| formula | space group | case | functional | result | expt. |
|---|---|---|---|---|---|
| Sc4SnS2 | Cmcm, No. 63 | 119Sn Mössbauer effect | r2SCAN meta-GGA | Sn IS vs. CaSnO3 or SnO2 1.85 mm/s; QS(Sn) -0.74 mm/s; V_zz at the Sn nucleus 8.17 ×10²¹ V/m²; asymmetry parameter of the electric field gradient at Sn 0.75 | - |
| Ba3Zn2In2Sn4 | P-3m1 | - | r2SCAN meta-GGA | solar absorptance at zero transmittance 50 %; luminous transmittance of a 10 nm thick film 23 %; spectral width of the hyperbolic regime 0.00 eV; ⟨ε_2^inter⟩ (800–2500 nm) 15 | - |
| Ca3AgZn8 | R3m | - | r2SCAN meta-GGA | ε′(633 nm) -14; imaginary part of the dielectric function at 633 nm 17 | - |
| LaMgAu4Sn2 | R-3m, No. 166 | - | r2SCAN meta-GGA | Mg–Au nearest-neighbor distance 2.80 angstrom; Au–Sn nearest-neighbor distance 2.81 angstrom; La–Au nearest-neighbor distance 3.20 angstrom | - |
| LaIr | Cmcm | - | r2SCAN meta-GGA | nearest-neighbour Ir–Ir distance 2.79 angstrom; La–Ir nearest-neighbor distance 2.99 angstrom | - |
| ordered BaAu2Sn1.5Ge0.5 | P-4m2, No. 115 | 119Sn Mössbauer effect | r2SCAN meta-GGA | ⟨δ⟩ relative to CaSnO3 or SnO2 2.02 mm/s | - |
| Na2MnSnI6 | R3, No. 146 | - | r2SCAN+U+rVV10 | Mn–I nearest-neighbor distance 2.89 angstrom; Na–I nearest-neighbor distance 3.11 angstrom; Sn–I nearest-neighbor distance 3.12 angstrom | - |
| K3P2 | C2/c, No. 15 | - | r2SCAN+rVV10 | ΔH_f -0.5 eV atom⁻¹ | - |
| Ta2CrAl3 | R-3m, No. 166 | - | r2SCAN meta-GGA | ⟨V_Bader⟩(Ta) 18.6 Å^3; ⟨V_Bader⟩(Cr) 23.6 Å^3; ⟨V_Bader⟩(Al) 10.6 Å^3 | - |
| LaRuGeF | P4/nmm | - | r2SCAN meta-GGA | reflectance at 450 nm 33 %; reflectance at 550 nm 41 %; reflectance at 633 nm 42 %; reflectance at 650 nm 41 % | - |
| C16H16BrNO5 | P21, No. 4 | - | r2SCAN+rVV10 | N 2p PDOS per atom integrated over occupied states 3.3; DOS-weighted average of E − E_VBM over occupied N 2p states -4.52 eV; Br 4p PDOS per atom integrated over occupied states 5.0; DOS-weighted average of E − E_VBM over occupied Br 4p states -2.98 eV | - |
| K2CeUS4 | P2/m, No. 10 | - | HSE06 hybrid DFT | calculated E_g (direct) 0.74 eV | - |
| Y2ScTe3 | Immm, No. 71 | - | r2SCAN+rVV10 | Im ε_inter at ħω = 3 eV 3.4; Im ε_inter at ħω = 5 eV 9.0 | - |
| MgCo2Mn2O8 | Imm2, No. 44 | - | r2SCAN+U | magnetic moment 0.0 μB/atom | - |
| TaNb3Se2 | C2/m | - | r2SCAN meta-GGA | atomic volume 19 Å^3/atom | - |
| Pt3Sb2 | Ibam | - | r2SCAN meta-GGA | Pt 5d PDOS per atom integrated over occupied states 9.1; band center ε_5d − E_F of occupied Pt states -3.53 eV; Sb 5s PDOS per atom integrated over occupied states 1.7; band center ε_5s − E_F of occupied Sb states -9.92 eV; Sb 5p PDOS per atom integrated over occupied states 3.2; band center ε_5p − E_F of occupied Sb states -4.54 eV | - |
| MnRh5Se8 | F-43m | - | r2SCAN meta-GGA | Rh–Se nearest-neighbor distance 2.46 angstrom; Mn–Se nearest-neighbor distance 2.47 angstrom | - |
| ordered Rb0.5K0.5CaAs | P4mm, No. 99 | - | r2SCAN+rVV10 shifted to the HSE06 gap | calculated energy difference ΔE (absorption onset minus band gap) 0.34 eV; photon energy hν at the 10 per micron onset of direct absorption 2.78 eV; optical absorption coefficient for vertical transitions at a wavelength of 589 nm 0.00 per μm; ideal solar cell efficiency η (thickness L = 0.5 μm, direct absorption) 12.2 % | - |
| CoOs2F12 | P-1 | - | r2SCAN+U+rVV10 | V_zz at the Co nucleus 9.57 ×10²¹ V/m²; asymmetry parameter of the electric field gradient at Co 0.11; magnitude of C_Q(Co) 97.2 MHz; highest Co NQR frequency 20.8 MHz | - |
| La3Ni3Si7 | Amm2, No. 38 | - | r2SCAN meta-GGA | La 5d PDOS per atom integrated over occupied states 2.4; band center ε_5d − E_F of occupied La states -3.07 eV; La 4f PDOS per atom integrated over occupied states 0.2; band center ε_4f − E_F of occupied La states -2.02 eV; Ni 3d PDOS per atom integrated over occupied states 8.9; band center ε_3d − E_F of occupied Ni states -2.53 eV | - |
| InCr2V2Te8 | Imm2, No. 44 | - | r2SCAN+rVV10 | N(E_F) 0.18 per eV per atom | - |
| Cu7S4 | Pnma | - | r2SCAN meta-GGA | atomic volume 15 Å^3/atom | volume = 15.48 Å³/atom (diffraction) |
| YRu2RhC | P4/mmm | - | r2SCAN meta-GGA | bulk resistivity times mean free path along the axis where the product is largest 15.9 ×10⁻¹⁶ Ω m² | - |
| CrThS3 | Pnma, No. 62 | - | r2SCAN meta-GGA | mean Bader charge on chromium atoms 1.21 e; mean Bader charge on thorium atoms 2.38 e; mean Bader charge on sulfur atoms -1.20 e | - |
| Fe3CoRh2 | Cmmm, No. 65 | - | r2SCAN with spin–orbit coupling | orbital magnetic moment of cobalt with spins along c 0.058 μB; orbital moment μ_L of Co for spins parallel to the a axis 0.058 μB | - |
| C12H16N2O12 | P-1 | - | r2SCAN+rVV10 | effective hole mass along a direction 18° from the a axis 24 m₀; hole eff. mass (11° from [1−1−1]) 46 m₀ | - |
| K3Sc3SnS8 | R-3m, No. 166 | - | r2SCAN meta-GGA | energy separation ΔE to the next valence band 0.00 eV | - |
| Mn2Fe3W(PO4)6 | R3, No. 146 | - | r2SCAN+U | stiffness coefficient c15 -2.4 GPa | - |
| Ba3In2PuO9 | P-3m1, No. 164 | - | r2SCAN shifted to the HSE06 gap | refractive index extrapolated to infinite wavelength 2.10; high-frequency dielectric constant 4.42; refractive index n (λ = 589 nm) 2.19; optical birefringence (λ → ∞) 0.012; Δn(589 nm) 0.012; photon energy hν at the 1 per micron onset of direct absorption 2.50 eV | - |
| La3Zn3Ga2 | Cmcm, No. 63 | - | r2SCAN meta-GGA | stiffness coefficient c44 20.0 GPa; stiffness coefficient c55 50.3 GPa; stiffness coefficient c66 29.5 GPa | - |
| K3Pu(PO4)2 | P21/m, No. 11 | - | r2SCAN+U | P–O nearest-neighbor distance 1.52 angstrom; Pu–O nearest-neighbor distance 2.36 angstrom; K–O nearest-neighbor distance 2.65 angstrom | - |
| Ca2GaSi3 | Imm2, No. 44 | - | r2SCAN meta-GGA | Ca 3d contribution to N(E_F) in states per eV per Ca atom 0.29; Ga 4s contribution to N(E_F) in states per eV per Ga atom 0.035; Ga 4p contribution to N(E_F) in states per eV per Ga atom 0.27; Si 3p contribution to N(E_F) in states per eV per Si atom 0.21 | - |